Computed values

crystal & space group & system & experimental value & method & result \\
\hline
monoclinic aluminum orthoniobate & C2/m, monoclinic & uniaxial [010] strain of -1.6% & - & PBEsol & directionally averaged hole effective mass (harmonic mean) 2.768 mₑ; strain energy per atom 2.825 meV per atom; stress along the uniaxial loading direction (positive for tension) -4.609 GPa \\
Pb$_2$SnS$_3$ & Immm, orthorhombic & initial space group Imm2 & - & r2SCAN & atomic volume 26.0 Å³ per atom \\
FeZn$_{13}$ & C2/m, monoclinic & - & - & HSEsol & density of states within about 0.4 eV of the Fermi energy 0.202 states/eV per atom \\
PtCuAl$_3$ & Imm2, orthorhombic & - & - & PBEsol & atomic volume 14.3 Å³ per atom \\
C$_{24}$H$_{20}$Si & P$\bar{4}$2$_1$c, tetragonal & +1% biaxial strain parallel to (110) & unstrained C24H20Si (P-421c): volume = 10.29 Å³/atom (293 K, diffraction) & r²SCAN+D3(BJ)-ATM & atomic volume 9.7 Å³ per atom \\
NaS & Cmce & - & - & PBEsol & polycrystalline shear modulus in the Voigt-Reuss-Hill approximation 8.93 GPa; Hill-averaged Young's modulus 23.36 GPa; VRH Poisson's ratio 0.308; longitudinal sound speed in the polycrystalline material 3.929 km/s; speed of sound (shear waves, polycrystal) 2.070 km/s \\
Sr$_2$CuO$_2$I & R$\bar{3}$m, rhombohedral & - & - & PBEsol & atomic volume 23.4 Å³ per atom \\
Cd2Hg4S3Se3 & P3m1 & +1.2% biaxial strain in the (0001) plane & - & r2SCAN & lattice parameter a 4.329 angstrom; c 20.71 angstrom; crystallographic density D$_x$ 6.720 g/cm3; mean nearest-neighbour distance 2.598 angstrom; shortest bond length from Hg to its first coordination sphere 2.578 angstrom; longest Hg bond length in the first coordination shell 2.691 angstrom \\